First-principles data

a collision-limit estimate on ωB97M(2)//PBE0-D3(BJ) gives the gas-phase reaction GeMe3(OSiMe3) → GeMe3 + OSiMe3 (remark: not checked against measurements) a common logarithm of an upper bound on the high-pressure-limit rate constant in s⁻¹ at 200 °C of -32.7, a common logarithm of an upper bound on the high-pressure-limit rate constant in s⁻¹ at 300 °C of -23.6 and a common logarithm of an upper bound on the high-pressure-limit rate constant in s⁻¹ at 400 °C of -17.2.
harmonic transition-state theory on optB88-vdW//rev-vdW-DF2 gives the reaction AlH(CH3)2Cl* → AlH(CH3)2* + Cl* on Al-terminated θ-CuAl2(001) (remark: the same calculation in rev-vdW-DF2 missed its lab check on barriers) a base-10 logarithm of the per-site reverse rate constant in s⁻¹ at 300 °C and unit coverages of 10.7.
HSE06 predicts that Ge migration by the interstitial mechanism in HfZrO4 (Pc) (an ordered alloy, path: the lowest for long-range travel along one line, charge 0) (remark: a rival form or path lies close; not checked against measurements) has a migration volume ΔVm = ∂Em/∂P of 3.0 Å³, a rate of change of the diffusion barrier with equibiaxial tensile strain in the (001) plane of -30 meV/% and a strain coefficient of the migration energy under uniaxial tension along [100] of 68 meV/%.
LAK on r2SCAN geometries predicts that an O atom (neighbours Ga at 1.89 Å (which has 4 O), Zn at 1.99 Å (4 O), Ga at 2.10 Å (4 O), In at 2.25 Å (5 O); 2.25 Å from the defect) at an O vacancy (charge +1; the missing O was bonded to 1 In, 1 Ga and 2 Zn; nearest metals Ga at 1.8 Å, Zn at 2.0 Å, In at 2.3 Å, Zn at 2.6 Å and Ga at 3.5 Å) in amorphous InGaZnO4 of low density (5.53 g/cm³) (remark: a learned potential made the glass; this form is never the stable one in HSE06) has a l = 0 component of the spin population in the atom's PAW augmentation sphere of 0.008 electrons and a p spin population ρp inside the atom's PAW sphere of 0.044 electrons.
transition-state theory on rev-vdW-DF2//r2SCAN+rVV10 predicts that the ligand transfer F* + AlH(CH3)2 → H* + AlF(CH3)2, which hands H to a top Zr atom (originally bonded to 6 F) on β-ZrF4(100) (1.54 nm² cell) (remark: r2SCAN+rVV10 missed its lab check on barriers; a higher saddle may lie on the way; a lower path may exist; the products lie above the transition state) has a log10 of the rate constant (s⁻¹) from the adsorbed state at 150 °C of 5.8, a log10 of the rate constant (s⁻¹) from the adsorbed state at 250 °C of 7.1 and a log10 of the rate constant (s⁻¹) from the adsorbed state at 350 °C of 7.9.
HSE06 gives the chromium interstitial (Cr_i) in AlSb (atoms exchanged with reservoirs of the pure elements) (remark: a lower state may be missing; a hybrid suits this metal reservoir poorly; not checked against measurements) a defect formation enthalpy with the Fermi energy at midgap of 1.24 eV, a defect charge state q (EF at midgap) of 1 e and a defect formation energy of the +1 charge state for EF at the valence band edge of 0.36 eV.
r2SCAN+rVV10 gives rock-salt MgO with 1 Be for Mg in 16 formula units ((111) film at -1% biaxial strain, space group Cm, pseudocubic axes a ≤ b ≤ c) (remark: not checked against measurements) an a-axis length of 4.153 angstrom, a unit-cell dimension b of 4.153 angstrom, a lattice constant c of 4.166 angstrom, a unit-cell volume per formula unit (V/Z) of 17.96 Å³ and a largest deviation of α, β or γ from 90° of 0.8 degrees.
harmonic transition-state theory on optB88-vdW//rev-vdW-DF2 gives the elementary step MoO2Br2* + H* → MoO2Br* + HBr* on Mo(111) (remark: the same calculation in rev-vdW-DF2 missed its lab check on barriers; probably too high; no saddle, and the path may rise further) a base-10 logarithm of the per-site forward rate constant in s⁻¹ at 200 °C and unit coverages of -9.5, a base-10 logarithm of the per-site forward rate constant in s⁻¹ at 300 °C and unit coverages of -5.2, a base-10 logarithm of the per-site forward rate constant in s⁻¹ at 400 °C and unit coverages of -2.2 and a base-10 logarithm of the per-site reverse rate constant in s⁻¹ at 300 °C and unit coverages of 10.5.
DD-r2SCAN predicts that N on O's site next to interstitial H in monoclinic HfO2 (P21/c) (in its lowest form at each charge) (remark: not checked against measurements) has a trace of the relaxation volume tensor for q = +2, EF at the VBM of 2.2 Å³, a relaxation volume in charge state +2 with the Fermi level at the conduction band minimum of 4.7 Å³, a dE_f/dε_∥ ((001) biaxial strain, tension positive, charge state +2, EF = E_VBM) of -37 meV/% and a dE_f/dε (uniaxial stress ∥ [100], tensile ε > 0, q = +2, EF = E_VBM) of 32 meV/%.
HSE06 gives monoclinic (P21/c) ZrO2 with Y on 6.25% of the cation sites and compensating vacancies on 1.56% of the O sites (stress-free, one quasi-random Zr30Y2O63 cell) an average low-frequency dielectric constant at constant strain of 19.0, a mean electronic dielectric constant of 4.43, a lowest principal low-frequency permittivity at constant strain, electronic plus ionic of 16.4, an intermediate principal static dielectric constant at constant strain of 19.4 and a largest principal low-frequency dielectric constant, clamped (fixed strain) of 21.0.
B2GP-PLYP-D3(BJ)//ωB97X-D3(BJ) gives the gas-phase dissociative electron attachment e⁻ + Pd(allyl)(NH2) → Pd(allyl)⁻ (rearranged) + NH2 (remark: not checked against measurements) a minimum energy thermochemically required for the reaction at 0 K of 1.99 eV.
r2SCAN with semicore states gives an O atom (bonded to 2 Ga and 1 Zn at 1.83 to 2.00 Å) in amorphous gallium zinc oxide with an atomic Ga:Zn ratio of 2:1 (pristine, quenched model 1) (remark: such values missed their lab check; a learned potential made the glass) a ¹⁷O QCC (C_Q) of 5.67 MHz.
ωB97M-V//ωB97X-D3(BJ) gives the gas-phase dissociation SH(OEt)⁺ → SH⁺ + OEt (remark: not checked against measurements; a structure keeps a stray imaginary mode) a fragmentation energy at 0 K of 4.27 eV.
RPBE predicts that δ-Ga3Ni5 (with b the longer of the a and b axes) has a cell length a of 6.8328 angstrom, a unit cell dimension b of 7.624 angstrom and a lattice constant c of 3.7855 angstrom. Experimentally, it has a = 6.72, b = 7.53, c = 3.77 Å (diffraction, on the paper's own axes).
HSE06 at r2SCAN's lattice predicts that the hydrogen interstitial (H_i) in CdTe (charge +1, C3v symmetry, local vibrational mode: the 2nd highest of 2, a bend or wag of H across its bond to Te, 2-fold degenerate) has a harmonic frequency calculated in the 64-atom host supercell with one k-point of 319 1/cm.
r²SCAN predicts that H-decorated O vacancy near the interface of amorphous HfO2 on amorphous In3GaZn2O8 (0.5 Å into the a-In3GaZn2O8 from interface 1) (remark: one site in one model; a lower structure may be missing; the passivant doesn't stay bonded at the defect; not checked against measurements) has an energy to release H to an interstitial site 6.3 Å into amorphous In3GaZn2O8, Fermi level at the VBM of amorphous In3GaZn2O8 of -0.33 eV and an Eb (positive if bound) vs. interstitial H 6.3 Å into amorphous In3GaZn2O8, EF at mid-gap of amorphous In3GaZn2O8 of -0.33 eV.